First-principles data

1. SnMoSe4 in P2/m: rev-vdW-DF2 mean atomic volume 23.5 Å³/atom
2. PbZrO<sub>3</sub> in #38, at 3 gigapascals: DFT-LDA mean atomic volume 13.9 Å³/atom; vs measured: PbZrO3 (Amm2) at ambient pressure: volume 14.36 Å³/atom (diffraction)